At the LDA level, Mo2O3S3 in C2/m (at 7.5 GPa) shows a calculated E_gap of 0.00 eV.
At the LDA+SOC level, Se4TaW in P-6m2 (ε_biax = +1.5% in the (0001) plane) shows a calculated E_gap of 0.00 eV.
At the GGA-PBE level, AuCuTa2 in Pmmm shows a calculated E_gap of 0.00 eV.
At the GGA-PBEsol level, GaLa6Mg in P4/mmm shows a calculated E_gap of 0.00 eV.
According to GGA-PBE, Al3BSb4 in Cm has a calculated E_gap of 0.00 eV.
According to BLYP, Al2InN6Y3 in P3m1 has a calculated E_gap of 1.51 eV.
At the GGA-PBEsol level, HfO9Sr3Ti2 in Cmmm (ε_biax = +2% in the (001) plane) shows a calculated E_gap of 2.06 eV.
According to GGA-PBEsol, ScZnInO4 in R3m (+3% biaxial strain in the (0001) plane, other dimensions held) has a calculated E_gap of 1.53 eV.
According to GGA-PBE, As3Ga4In2Sb3 in P3m1 has a calculated E_gap of 0.00 eV.
According to rev-vdW-DF2, K2NbO6Ta in R3m (-2.25% (0001) biaxial strain, out-of-plane dimension fixed) has a calculated E_gap of 1.79 eV. As measured, unstrained KTa0.5Nb0.5O3 (alloy) has a band gap of 3.6 eV.
At the TPSS level, Ge5Se2Te3 in R-3m (at 1.5 GPa) shows a calculated E_gap of 0.25 eV.
According to GGA-PBE, zinc-blende CdS in F-43m has a calculated E_gap of 1.04 eV. Experimentally, it has a band gap of 2.5 eV.
According to HSE03, β-quartz GeO2 in P6222 has a calculated E_gap of 5.00 eV. In the lab, GeO2 (rutile, P42/mnm) shows a band gap of 4.68 eV.
At the PBE+D3(BJ) level, AlGaIn2P4 in P1 (Cm site ordering, fraction of unlike pairs = 54%) shows a calculated E_gap of 1.08 eV. As measured, Al0.25Ga0.25In0.5P (alloy, F-43m) has a band gap of 2.25 eV (disordered alloy, at direct-indirect crossover composition).
According to GGA-PBEsol, Ti2Nb2CoRu3 in Fmmm (-1.5% biaxial strain in the (100) plane) (remark: doubtful) has a calculated E_gap of 0.00 eV.
According to GGA-PBE, BaK2Si4 in Ima2 has a calculated E_gap of 1.17 eV.
According to r²SCAN, AlAs2Br2V in I-4m2 (ε_biax = +3% in the (001) plane) (remark: doubtful) has a calculated E_gap of 0.00 eV.
According to HSE, AsBrMg2 in R3m has a calculated E_gap of 0.82 eV.
According to GLLB-SC, Mo3Te8W in Pmm2 has a calculated E_gap of 1.16 eV.
At the LDA level, Mg3O4Zn in Pm-3m (-4.5% strain applied along the [111] axis) shows a calculated E_gap of 2.19 eV.
At the GGA-PBE level, Pb5Ge3Si2 in Cm (on the lattice of Sn5Ge3Si2) shows a calculated E_gap of 0.00 eV.
At the r2SCAN+rVV10 level, CdO2Zn in R3m (ε_biax = +2% in the (0001) plane) shows a calculated E_gap of 0.31 eV.
According to PW91, a free-standing 2D crystal of HfMoTe4 (under an in-plane biaxial strain of +1.6%) has a calculated E_gap of 0.00 eV.
At the HSE level, WS2 in P63/mmc (+3.6% biaxial strain in the (0001) plane) shows a calculated E_gap of 1.05 eV. As measured, unstrained WS2 (layer-type, P63/mmc) has a band gap of 1.35 eV.